Calculated properties

AM05 predicts that BaSrZrTiO6 (space group P4/nmm) (remark: doubtful: it includes the strain energy of another functional's geometry) has a ΔE relative to the F-43m configuration of -3.732 meV per atom.
GGA-PBEsol gives Cd2STe (space group P3m1) (+1% biaxial strain in the (0001) plane) a strain energy Es of 1.377 meV per atom and an average of the two in-plane principal stresses (tension taken as positive) of 0.758 GPa.
rVV10 gives Ta2Re2SeTe7 (space group P3m1) (pressurized to 3 GPa) a DOS within ~0.4 eV of EF of 0.757 states/eV per atom.
CHGNet 0.3.0 (machine-learned potential) gives rhodium (Rh) an isotropic aggregate VP of 5.001 km s⁻¹, a S-wave velocity of the polycrystalline material of 2.154 km s⁻¹ and an elastic-constant Debye temperature TD of 299.0 K. Experimentally, it has a longitudinal speed of sound of 6.194 km/s (fcc), a transverse speed of sound of 3.64 km/s and a Debye temperature of 480 K (fcc).
rigid-ion Morse (force field) gives the strontium copper oxide SrCu2O2 (space group I41/amd) (+1% (001) biaxial strain) (remark: doubtful: it relaxed to a cell whose proportions differ from the given one's by over 8%) a V/N of 13.9 A^3/atom.
DFT-LDA gives intermetallic MnFe2Al (space group R-3m) (-2% (11-20) biaxial strain) a strain perpendicular to the (11-20) plane of 1.226 %.
GGA-PBE predicts that CuGeO2 (space group P4/nmm) (pressurized to 7.5 GPa) has a lattice parameter along the a axis of 3.721 Å, a c lattice constant of 7.769 Å, a calculated density of 5.191 g/cc, a mean nearest-neighbour distance of 2.013 Å, a shortest bond length from Cu to its first coordination sphere of 1.940 Å and a maximum first-shell Cu–neighbour separation r_max of 1.940 Å.
GGA-PBEsol predicts that intermetallic LuCu2Li (space group Fm-3m) has a lowest optical phonon frequency at Γ (imaginary shown as negative) of 91.49 1/cm.
GGA-PBEsol gives iron (Fe) (space group Fm-3m) (remark: doubtful) a bulk modulus B0 of 319 GPa. In the lab, Fe (Im-3m) shows a bulk modulus of 165 GPa.
LAK predicts that the strontium tantalum niobium oxide SrTaNb2O6 (space group Amm2) has a calculated bandgap energy of 0.00 eV.
PET-MAD-S 1.6 (machine-learned potential) predicts that Mg3Pb5S7Se (space group R3m) has a V/N of 23.5 A^3/atom.
GGA-PBEsol predicts that nitinol (TiNi) (space group P-6m2) (pressurized to 7.5 GPa) has a calculated bandgap energy of 0.00 eV. Experimentally, TiNi (austenite, Pm-3m) at ambient pressure has a band gap of 0 eV (metallic, no gap).
PBE+D3(BJ) predicts that intermetallic LiZn (space group P42/mmc) (remark: doubtful: it includes the strain energy of another functional's geometry) has an E_form of -0.20 eV per atom.
PBE+D3(BJ) predicts that ordered W0.75Mo0.25Se2 (space group P-6m2) (-1% (0001) biaxial strain) has a lattice parameter along the a axis of 3.247 Å, a c lattice constant of 25.65 Å, a calculated density of 9.069 g/cc, a mean nearest-neighbour distance of 2.528 Å, a shortest bond length from Se to its first coordination sphere of 2.522 Å and a maximum first-shell Se–neighbour separation r_max of 2.530 Å.
r²SCAN predicts that Pb3STe2 (space group I4/mmm) (+1.6% biaxial strain in the (001) plane) has a lattice parameter along the a axis of 4.586 Å, a c lattice constant of 18.97 Å, a calculated density of 7.565 g/cc, a mean nearest-neighbour distance of 3.072 Å, a shortest bond length from S to its first coordination sphere of 2.948 Å and a maximum first-shell S–neighbour separation r_max of 3.243 Å.
PET-MAD-S 1.6 (machine-learned potential) gives silicon carbide (SiC) (space group P3m1) (+1.2% (10-10) biaxial strain) a V/N of 10.6 A^3/atom. Experiment gives unstrained SiC (R3m) a volume of 10.33 Å³/atom (diffraction).
DFT-LDA predicts that L12 MnZn3 (space group Pm-3m) (remark: not the ground state; doubtful) has a total energy with respect to the P63/mmc structure of -37.06 meV per atom.
GGA-PBEsol predicts that the cadmium copper zinc telluride CdCuZnTe3 (space group Imm2) (uniaxial [010] strain of -0.5%) has a DOS within ~0.2 eV of EF of 0.430 states/eV per atom, a strain energy Es of 0.080 meV per atom and a stress along the uniaxial loading direction (positive for tension) of -0.180 GPa.
EAM (force field) gives intermetallic CoNiAl (space group P3m1) (remark: doubtful: it relaxed to a cell whose proportions differ from the given one's by over 8%) a bulk modulus B0 of 88 GPa.
r²SCAN predicts that ordered Zr0.5Ti0.5Si (space group Pmc21) (uniaxial ε_[001] = +2%, ε⊥ = 0) has a DOS within ~0.2 eV of EF of 0.287 states/eV per atom, a strain energy Es of 4.393 meV per atom and a stress along the uniaxial loading direction (positive for tension) of 4.388 GPa.
GGA-PBEsol predicts that Hf2N2O (space group Cmc21) has an electron effective mass m* of 0.83 m₀.
GGA-PBE predicts that the lead tin titanium oxide Pb2SnTiO6 (space group P4mm) has a hole effective mass (harmonic mean over directions) of 0.696 m₀ and a total energy with respect to the P4/mmm structure of -31.18 meV per atom.
SevenNet-l3i5 (machine-learned potential) gives intermetallic LaNiAl2 (space group Cmmm) ((001)-plane biaxial strain: +1.5%, cell clamped out of plane) a strain energy Es of 5.112 meV per atom and an average of the two in-plane principal stresses (tension taken as positive) of 2.611 GPa.
r²SCAN gives spinel ZnIn2O4 (space group Fd-3m) (+2% uniaxial strain along [111]) (remark: doubtful) a hole effective mass (harmonic mean over directions) of 1.606 m₀.